Simulation summary

PET-OMATPES (a learned potential that was trained on r²SCAN), at its own relaxed structure and not DFT's run on B2 RuZr finished: formation energy = -0.74 eV atom⁻¹; vs measured: formation enthalpy = -137 kJ/mol (calorimetry)
optB86b-vdW run on monoclinic Cu2GeS3 finished: calculated energy gap = 0.12 eV; vs measured: band gap = 1.59 eV (exciton photoluminescence)
HSE06, corrected for spin-orbit coupling run on CsBi3Se5 (Pnma) finished: calculated minimum vertical gap between the valence and conduction bands = 1.03 eV
optB88-vdW run on CuK2NbS4 (Fddd) finished: formation energy = -1.17 eV atom⁻¹
PBE+D3 run on α-NbO2 finished: shear modulus (isotropic average) = 82.8 GPa, Young's modulus (isotropic average) = 221 GPa, isotropic Poisson's ratio = 0.334, C11 = 366 GPa, C12 = 113 GPa, C13 = 169 GPa; vs measured: shear modulus = 97.19 GPa (tetragonal, 296 K, Hill average from single-crystal constants, ultrasonic pulse), Poisson's ratio = 0.318 (tetragonal, 298 K, Hill average from single-crystal constants, ultrasonic pulse), C11 = 433 GPa (low-temperature phase (distorted rutile), at low temperature), C12 = 93 GPa (295 K, ultrasonic velocities), C13 = 171 GPa (low-temperature phase (distorted rutile), at low temperature)
vdW-DF3-opt2 run on hexagonal InGaO3 (P63/mmc) finished: atomic volume = 11.7 Å^3/atom; vs measured: volume = 11.42 Å³/atom (diffraction)
r²SCAN run on In2Te3 (Imm2) finished: cell length a = 4.415 Å, unit cell dimension b = 13.307 Å, c = 6.343 Å
HSE06+D3 run on monazite LaO4P (remark: of the electrons alone, at long wavelengths) finished: RI = 1.79, optical anisotropy Δn = 0.0551; vs measured: refractive index = 1.787 (monazite, at 589 nm, middle principal value)